First-principles data

rev-vdW-DF2 run on Sn2WMoSe8 (P3m1) finished: density of states within about 0.4 eV of the Fermi energy = 0.297 states/eV per atom
evGW@r2SCAN run on rhombohedral ScB6As7 (R3), in the AlB6As7 lattice finished: calculated lowest direct bandgap = 2.446 eV
GGA-PBEsol run on tetragonal Ba2ZrTiN4 (P4mm) finished: bulk modulus B0 = 110 GPa
GGA-PBEsol run on rhombohedral MgGeO3 (R3), -3.6% biaxial strain parallel to (0001) finished: me* = 0.34 mₑ
GGA-PBEsol run on Zn2SeTe (Pmmn) finished: reflectivity R(λ = 589 nm) = 38.87 %, n at 589 nm = 4.189, Im(ñ) at 589 nm = 0.696, n at 193 nm = 1.148, Im(ñ) at 193 nm = 1.766
DFT-LDA run on cubic Pt7In (Fm-3m) finished: volume = 15.1 Å^3/atom
MACE-MPA-0 (machine-learned potential) run on trigonal Ru2IrO6 (P-3m1) (remark: without LO-TO splitting) finished: highest optical phonon frequency at Γ = 554 cm^-1
HSEsol run on tetragonal MoB (I41/amd), uniaxial strain ε = +3% along [001] finished: volume = 10.2 Å^3/atom; vs observed: unstrained MoB (I41/amd): volume = 10.23 Å³/atom (diffraction)
MS-B86bl run on tetragonal HfZrSiO6 (I4mm) (remark: doubtful: it includes the strain energy of another functional's geometry) finished: formation energy per atom = -2.54 eV/atom
DD-r2SCANH run on orthorhombic AuS2Cl (C2221), uniaxial strain ε = -1% along [100] (remark: doubtful: the k-points may have missed a band edge, or a crossing of bands) finished: calculated E_gap = 1.94 eV
HSE run on cubic LiNbIrIn (F-43m) finished: volume = 15.7 Å^3/atom
GGA-PBEsol run on wurtzite MgS (P63mc), from an initial WZ structure finished: volume = 22.5 Å^3/atom; vs observed: MgS (Fm-3m): volume = 17.61 Å³/atom (diffraction)
rev-vdW-DF2 run on monoclinic W3MoSe4Te4 (Pm), +3% biaxial strain parallel to (001) finished: density of states within about 0.4 eV of the Fermi energy = 0.347 states/eV per atom, total energy per atom referenced to zero strain = 21.61 meV per atom, half-trace of the in-plane stress tensor (compression negative) = 4.528 GPa
PET-OMat-S (machine-learned potential) run on orthorhombic CaFeN3 (Cmcm) finished: formation energy per atom = -0.45 eV/atom
SCAN+rVV10 run on monoclinic TiS3 (P21/m), shear strain of +1.5% between the [010] and [001] directions finished: me* = 0.86 mₑ
HSE run on orthorhombic CsNaMgPb (Ama2), uniaxial strain ε = -0.75% along [001] finished: calculated E_gap = 0.00 eV
r2SCAN+rVV10 run on monoclinic MgZnSn2P4O16 (C2/m) finished: hole effective mass (harmonic mean over directions) = 1.962 mₑ
r²SCAN run on PtRh3Al4 (Im-3m), on the lattice of PtNi3Al4 finished: density of states within about 0.2 eV of the Fermi energy = 0.463 states/eV per atom, elastic stiffness constant C11 = 259.2 GPa, elastic stiffness constant C12 = 313.3 GPa, elastic stiffness constant C44 = 151.6 GPa
r²SCAN run on monoclinic HfTiCo2B6 (C2/m), at 5 GPa finished: cell parameter a = 17.51 angstrom, cell length b = 3.195 angstrom, lattice parameter c = 6.068 angstrom, D_calc = 8.005 g/cm³, average nearest-neighbour interatomic distance = 1.921 angstrom, shortest Co–X distance (X in the first shell) = 1.965 angstrom
HSE run on La2Sn2O7 pyrochlore finished: volume = 13.9 Å^3/atom
DFT-LDA run on tetragonal CsK2InBr4 (I4/mmm) finished: hole effective mass (harmonic mean over directions) = 0.510 mₑ
DD-RSH-CAM run on tetragonal NaMnAsO4 (I-4), ↑↑↓ spin order finished: largest local magnetic moment (spin contribution) = 4.630 μB
GGA-PBEsol run on CdTa2Mo (P4/mmm) finished: volume = 17.5 Å^3/atom
rVV10 run on triclinic C10H15N3O8 (P1) (remark: doubtful) finished: hole effective mass (harmonic mean over directions) = 5.217 mₑ
r²SCAN run on tetragonal CoPtPdNi5 (P4/mmm), uniaxial strain ε = -1% along [110] finished: density of states within about 0.2 eV of the Fermi energy = 0.970 states/eV per atom, spin polarization ratio near the Fermi energy = -68.50 %, largest local magnetic moment (spin contribution) = 2.079 μB
r²SCAN run on rhombohedral Rb2KCu3Bi2 (R-3m) finished: D_calc = 5.354 g/cm³, average nearest-neighbour interatomic distance = 3.042 angstrom, cell parameter a = 6.299 angstrom, lattice parameter c = 22.16 angstrom, average nearest-neighbor distance at the 2-coordinate Cu site = 2.598 angstrom
WC run on orthorhombic MgSn2Sb2 (Cmc21) finished: calculated E_gap = 0.00 eV
MACE-MPA-0 (machine-learned potential) run on NbCo3Ni2 (P4/mmm) finished: lowest zone-centre optic mode frequency (negative when imaginary) = 100.7 cm^-1
HSE12 run on PtZn3 (I4/mmm) finished: elastic stiffness constant C13 = 95.37 GPa, elastic stiffness constant C33 = 216.6 GPa, elastic stiffness constant C44 = 82.53 GPa, Poisson's ratio from the Hill-averaged bulk and shear moduli = 0.316
HSE06+D3 run on SnClI3 (P63mc) finished: calculated E_gap = 2.69 eV
PET-OMat-S (machine-learned potential) run on hexagonal Rh3Ni (P63/mmc) (remark: without LO-TO splitting) finished: highest optical phonon frequency at Γ = 248 cm^-1
r²SCAN run on rhombohedral MgScS2 (R-3m) finished: D_calc = 3.131 g/cm³, average nearest-neighbour interatomic distance = 2.594 angstrom, cell parameter a = 3.639 angstrom, lattice parameter c = 18.51 angstrom, average nearest-neighbor distance at the 6-coordinate Mg site = 2.581 angstrom